Compound, Symmetry, Case, Functional, Remark, Computed Eg (direct) [eV], experiment
boron nitride, P-6m2, "ultrathin sheet, layer number N = 1", non-SCC DFTB+LJ (tight binding), -, 3.926, "BN (hexagonal (h-BN), P63/mmc): smallest direct gap 6.4 eV (film, 300 K, photocurrent spectroscopy)"
ZnYAsO, P4/nmm, "(100) surface, thickness t = 5.9 Å", HSE06@PBE, -, 0.981, bulk ZnYAsO (P4/nmm): band gap 1.9 eV (optical)
theta-aluminum oxide, -, "(001) surface, thickness t = 16.3 Å", DFT (LDA), -, 2.978, "bulk Al2O3 (α, R-3c): band gap 8.7 eV (single crystal)"
ordered Sn0.5Si0.5O2, C2221, "(110) surface, thickness t = 5.1 Å", PBE+D3, -, 2.883, -
AlGa2As3, Imm2, "(100) surface, thickness t = 10.2 Å", vdW-DF-C09, -, 1.288, -
In2AuAgO4, P-6m2, "(11-20) surface, thickness t = 4.9 Å", DFT-PBEsol, doubtful: the gap is so narrow that the bands may be crossed or inverted, 0.099, -
MgCd2SeTe2, P3m1, -, HSE06@PBE, -, 1.557, -
BaLi4P2, I41/amd, -, vdW-DF-cx, -, 1.297, -
ordered AlP0.5As0.5, Pmn21, "(100) surface, thickness t = 9.9 Å", rSCAN, -, 1.171, -
Pb2CdS2Se, P-3m1, "(10-10) surface, 14.2 Å film", PW91, -, 1.070, -
ordered PbS0.5Se0.25Te0.25, R3m, -, DFT-PBE, -, 0.576, -
cadmium telluride, -, "(110) surface, thickness t = 7.0 Å", PBE0@PBE, -, 2.829, "bulk CdTe (cubic, F-43m): band gap 1.44 eV (direct)"